HSE run on CaP2O6 (space group C2/m) (remark: without LO-TO splitting) finished: highest zone-center phonon = 1295 cm⁻¹
GGA-PBEsol run on Ba3CdTa2O9 (space group P-3m1) (remark: without LO-TO splitting) finished: highest zone-center phonon = 825 cm⁻¹
HSE06+D3 run on I2Br (space group C2), +3% strain applied along the [010] axis (remark: doubtful: it relaxed to a cell whose proportions differ from the given one's by over 8%; without LO-TO splitting) finished: highest zone-center phonon = 178 cm⁻¹
HSE run on Ag2In2SeS3 (space group C2), biaxial ε_∥ = +0.5%, (001) plane (remark: without LO-TO splitting) finished: highest zone-center phonon = 321 cm⁻¹
PET-MAD-S 1.6 (machine-learned potential) run on Ba3Mg2As4 (space group C2/m) (remark: without LO-TO splitting) finished: highest zone-center phonon = 276 cm⁻¹
MACE-MPA-0 (machine-learned potential) run on GaSnSb (space group P-3m1), -3% uniaxial strain along [1-100] (remark: without LO-TO splitting) finished: highest zone-center phonon = 206 cm⁻¹
vdW-DF run on PbO (space group P63mc) (remark: without LO-TO splitting) finished: highest zone-center phonon = 434 cm⁻¹
GGA-PBEsol run on Ni2Ga2Sn (space group P-3m1) (remark: without LO-TO splitting) finished: highest zone-center phonon = 267 cm⁻¹
PET-MAD-S 1.6 (machine-learned potential) run on HfMoGa (space group Imma) (remark: without LO-TO splitting) finished: highest zone-center phonon = 314 cm⁻¹
GGA-PBEsol run on SnGe5 (space group Imm2), biaxial ε_∥ = +4.5%, (010) plane (remark: without LO-TO splitting) finished: highest zone-center phonon = 254 cm⁻¹
r²SCAN+D3(BJ) run on CuC2As3 (space group Cmcm) (remark: without LO-TO splitting) finished: highest zone-center phonon = 981 cm⁻¹
PET-OMat-S (machine-learned potential) run on MnCo2Sn (space group Fm-3m) (remark: without LO-TO splitting) finished: highest zone-center phonon = 241 cm⁻¹
r²SCAN run on NaHgInBr6 (space group P312) (remark: without LO-TO splitting) finished: highest zone-center phonon = 176 cm⁻¹
PET-MAD-S 1.6+D3(BJ) (machine-learned potential) run on RbClF2 (space group C2/m) (remark: without LO-TO splitting) finished: highest zone-center phonon = 460 cm⁻¹
r²SCAN run on Na2LaScSeS3 (space group Pm), on the lattice of Na2YScSeS3 (remark: without LO-TO splitting) finished: highest zone-center phonon = 305 cm⁻¹
vdW-DF3-opt1 run on Sr3Sc2O6 (space group I4/mmm) (remark: without LO-TO splitting) finished: highest zone-center phonon = 677 cm⁻¹
GGA-PBEsol run on Al2AsSb (space group P3m1) (remark: without LO-TO splitting) finished: highest zone-center phonon = 354 cm⁻¹
r²SCAN run on AgPbInS3 (space group Cm) (remark: without LO-TO splitting) finished: highest zone-center phonon = 305 cm⁻¹
r²SCAN run on Au2Ag8InSb (space group C2/m), 10 GPa (remark: without LO-TO splitting) finished: highest zone-center phonon = 188 cm⁻¹
PET-OMat-S (machine-learned potential) run on Pt3CuAl2 (space group P3m1), on the lattice of Ag3CuAl2 (remark: without LO-TO splitting) finished: highest zone-center phonon = 313 cm⁻¹
r²SCAN run on HgS (space group R3m) (remark: without LO-TO splitting) finished: highest zone-center phonon = 272 cm⁻¹; vs experiment: HgS (P3121): highest zone-centre phonon = 342 cm⁻¹ (Raman and infrared spectroscopy)
PET-OMat-S (machine-learned potential) run on NiPt2Au9 (space group C2/m), ε_biax = +3% in the (001) plane, all other strains zero (remark: without LO-TO splitting) finished: highest zone-center phonon = 154 cm⁻¹
r²SCAN+D3(BJ) run on TaMoS3Te (space group P3m1) (remark: without LO-TO splitting) finished: highest zone-center phonon = 405 cm⁻¹
SevenNet-0 (machine-learned potential) run on Ir2Co5NiGe4 (space group Fmm2) (remark: without LO-TO splitting) finished: highest zone-center phonon = 340 cm⁻¹